Calculated properties

r²SCANh gives TmZn in Pm-3m a unit-cell edge length a of 3.496 Å. Experimentally, TmZn (Pm-3m) has a = 3.514 Å (diffraction).
r²SCAN+D4 gives rhombohedral Bi2Te3 in No. 166 a unit-cell edge length a of 4.400 Å and a lattice constant c of 31.706 Å. Measurements on it find a = 4.383, c = 30.487 Å (hexagonal).
AM05 predicts that η-carbide-type Ti4Ni2O has a unit-cell edge length a of 11.176 Å. Experimentally, it has a = 11.328 Å (X-ray and neutron powder diffraction).
r²SCAN+D4 gives iridarsenite (IrAs2) a unit-cell edge length a of 6.067 Å, a lattice constant b of 6.078 Å, a lattice constant c of 6.169 Å and an angle β between lattice vectors a and c of 112.95 °. Experimentally, it has a = 6.055, b = 6.072, c = 6.159 Å (powder, on the paper's own axes).
revPBE+D3 predicts that monoclinic CrF2 in No. 14 (remark: D3 may have made this false) has a unit-cell edge length a of 3.678 Å, a lattice constant b of 4.644 Å, a lattice constant c of 5.528 Å and an angle β between lattice vectors a and c of 121.80 °. Experiment gives it a = 3.513, b = 4.713, c = 5.565 Å (293 K, powder XRD, on the paper's own axes).
optB88-vdW gives cotunnite-type CaH2 in Pnma a unit-cell edge length a of 5.854 Å, a lattice constant b of 3.536 Å and a lattice constant c of 6.740 Å. In the lab, it shows a = 5.925, b = 3.581, c = 6.776 Å (diffraction, on the paper's own axes).
LAK predicts that orthorhombic TmAu3 in No. 59 has a unit-cell edge length a of 5.051 Å, a lattice constant b of 6.353 Å and a lattice constant c of 5.173 Å. Experiment gives it a = 5.068, b = 6.03, c = 4.93 Å (diffraction, on the paper's own axes).
rev-vdW-DF2 gives β-LiAl in Fd-3m a unit-cell edge length a of 6.343 Å. In the lab, it shows a = 6.36 Å.
r²SCAN+rVV10 gives defect chalcopyrite HgGa2S4 a unit-cell edge length a of 5.544 Å and a lattice constant c of 10.194 Å. Measurements on HgGa2S4 (I-4) find a = 5.511 Å (chalcopyrite type, XRD).
r²SCANh predicts that beta-NaFeO2 has a unit-cell edge length a of 5.669 Å, a lattice constant b of 7.068 Å and a lattice constant c of 5.367 Å. Experimentally, NaFeO2 (Pna21) has a = 5.672, b = 7.136, c = 5.377 Å (diffraction, on the paper's own axes).
DFT (LDA) predicts that K3Nb2AsSe11 in Cc has a unit-cell edge length a of 14.576 Å, a lattice constant b of 12.514 Å, a lattice constant c of 9.629 Å and an angle β between lattice vectors a and c of 100.11 °.
revPBE+D3 predicts that GdRh2Si2 in I4/mmm has a unit-cell edge length a of 4.002 Å and a lattice constant c of 9.884 Å. Measurements on it find a = 4.042, c = 9.986 Å (ThCr2Si2-type tetragonal, powder X-ray diffraction).
DFT-r2SCAN predicts that Zn2GeO4 in R-3 has a unit-cell edge length a of 14.269 Å and a lattice constant c of 9.527 Å. As measured, Zn2GeO4 (R-3) has a = 14.233, c = 9.526 Å (undoped, XRD Rietveld refinement).
PBE0 predicts that CdCl2-type FeCl2 has a unit-cell edge length a of 3.610 Å and a lattice constant c of 19.900 Å. Experimentally, it has a = 3.593, c = 17.6 Å (CdCl2 type, 298 K).
r²SCANh predicts that fluorite-type LuH2 in Fm-3m has a unit-cell edge length a of 5.001 Å. In experiments on LuH2 (Fm-3m), a = 5.033 Å (fluorite type).
revPBE+D3 predicts that orthorhombic SmCrO3 in No. 62 has a unit-cell edge length a of 5.542 Å, a lattice constant b of 7.639 Å and a lattice constant c of 5.335 Å. In experiments on it, a = 3.812 Å (perovskite, cubic or pseudocubic cell, on the paper's own axes).
rev-vdW-DF2 predicts that XA-type Fe2CoSi has a unit-cell edge length a of 5.573 Å. Experiment gives it a = 5.64 Å (polycrystal, 295 K, powder X-ray diffraction).
DFT (LDA) predicts that Ti5Si3 in P63/mcm has a unit-cell edge length a of 7.346 Å and a lattice constant c of 5.017 Å. As measured, Ti5Si3 (P63/mcm) has a = 7.45, c = 5.12 Å (D8_8).
SCAN gives orthorhombic Ba3GeS5 in No. 62 a unit-cell edge length a of 12.087 Å, a lattice constant b of 9.588 Å and a lattice constant c of 8.655 Å. Measurements on it find a = 12.053, b = 9.55, c = 8.598 Å (296 K, diffraction, on the paper's own axes).
r²SCAN+rVV10 gives orthorhombic LiCuVO4 in No. 74 a unit-cell edge length a of 5.630 Å, a lattice constant b of 5.727 Å and a lattice constant c of 8.666 Å. Measurements on it find a = 5.652, b = 5.81, c = 8.75 Å (diffraction, on the paper's own axes).
AM05 gives orthorhombic Cs2CrO4 in No. 62 a unit-cell edge length a of 8.511 Å, a lattice constant b of 6.332 Å and a lattice constant c of 11.332 Å. In experiments on Cs2CrO4 (Pnma), a = 8.363, b = 6.226, c = 11.135 Å (diffraction, on the paper's own axes).
revTPSS gives bcc Fe in No. 229 a unit-cell edge length a of 2.790 Å. In experiments on it, a = 2.866 Å (bcc, bulk).
B3LYP predicts that rutile-type FeF2 has a unit-cell edge length a of 4.750 Å and a lattice constant c of 3.335 Å. In the lab, it shows a = 4.696, c = 3.308 Å (rutile, single crystal, 298 K, single-crystal X-ray diffraction).
HSEsol predicts that ErPt2 in Fd-3m has a unit-cell edge length a of 7.529 Å. Measurements on it find a = 7.575 Å (diffraction).
r²SCAN0 predicts that hcp Tb in P63/mmc has a unit-cell edge length a of 3.639 Å and a lattice constant c of 5.906 Å. In the lab, it shows a = 3.606, c = 5.697 Å (α, 298 K).
DFT-r2SCAN gives tetragonal NaYTe4O10 in No. 133 a unit-cell edge length a of 8.987 Å and a lattice constant c of 13.429 Å. In the lab, NaYTe4O10 (P42/nbc) shows a = 8.934, c = 13.485 Å (298 K, diffraction).
revPBE+D3 predicts that rhombohedral As has a unit-cell edge length a of 3.759 Å and a lattice constant c of 9.850 Å. Experimentally, As (R-3m) has a = 3.76, c = 10.555 Å (powder, 298 K).
LAK predicts that magnetoplumbite-type SrFe12O19 has a unit-cell edge length a of 5.919 Å and a lattice constant c of 23.203 Å. Experimentally, SrFe12O19 (P63/mmc) has a = 5.876 Å (magnetoplumbite).
DFT-r2SCAN predicts that DyVO4 in I41/amd has a unit-cell edge length a of 7.123 Å and a lattice constant c of 6.276 Å. Experimentally, it has a = 7.143, c = 6.313 Å (diffraction).
rVV10 predicts that cubic CuF in No. 216 has a unit-cell edge length a of 4.858 Å.
DFT-HSE06 gives Cu2NiSn in Fm-3m a unit-cell edge length a of 6.035 Å. Experimentally, it has a = 5.92 Å (Cu2AlMn type (L21)).
r²SCANh gives orthorhombic BaTi4O9 in No. 59 a unit-cell edge length a of 3.776 Å, a lattice constant b of 14.535 Å and a lattice constant c of 6.303 Å. Experimentally, BaTi4O9 (Pmmn) has a = 3.797, b = 14.532, c = 6.294 Å (X-ray powder diffraction, on the paper's own axes).